First-principles data

monoclinic Sn₂GeSiO₈ (space group #5), +1.5% uniaxial strain along [100] by HSE06@PBE -> calculated smallest direct gap 4.465 eV
hexagonal Nb₂SSe₃ (space group #187), +1.5% biaxial strain in the (0001) plane, other dimensions held by RPBE (remark: doubtful) -> electronic density of states near the Fermi level (within about 0.4 eV) 0.717 states/eV per atom
cubic HfSiO₄ (space group #216) by GW (G₀W₀@PBE) -> calculated smallest direct gap 6.997 eV
cristobalite-type BPO₄ by revPBE -> calculated smallest direct gap 7.643 eV
Ge5SiN8 (space group R-3m), -1.2% uniaxial strain along [1-100] by DFT-LDA -> strain energy Es 2.080 meV per atom, stress along the uniaxial loading direction (positive for tension) -5.989 GPa
orthorhombic PdPtTi₂Si₂ (space group #31) by r2SCAN meta-GGA -> unit-cell edge length a 3.785 angstrom, unit-cell edge length b 6.346 angstrom, unit-cell edge length c 7.366 angstrom, crystallographic density Dx 8.511 g/cm³, ⟨dNN⟩ 2.479 angstrom, minimum distance from Ti to its nearest neighbors 2.641 angstrom
tetragonal SnNbSr₂O₆ (space group #123) by DFT (PBE) -> electronic density of states near the Fermi level (within about 0.2 eV) 0.206 states/eV per atom
trigonal WSSe (space group #164) by rev-vdW-DF2 -> elastic constant C33 51.27 GPa, elastic constant C44 15.11 GPa, Hill-averaged Poisson ratio 0.215
rhombohedral ZnMgO₂ (space group #166), +1% uniaxial strain along [1-100] by DFT (PBE) -> strain energy Es 0.866 meV per atom, stress along the uniaxial loading direction (positive for tension) 2.583 GPa
monoclinic AlBN₂ (space group #8), -0.8% biaxial strain in the (100) plane by DFT (PBEsol) -> strain energy Es 2.017 meV per atom, half-trace of the in-plane stress tensor (compression negative) -4.337 GPa
trigonal Au₃CsPCl (space group #156) by r2SCAN+D3(BJ) (remark: doubtful: it relaxed to a cell whose proportions differ from the given one's by over 8%) -> formation energy per atom -0.4 eV atom⁻¹
cubic ZnTe (space group #216) by DFT (PBE) (remark: without LO-TO splitting) -> highest-frequency Γ mode without LO–TO splitting 172 cm⁻¹; vs lab value: highest zone-centre phonon 177 cm⁻¹ (zinc blende, single crystal, 300 K, off-resonance Raman)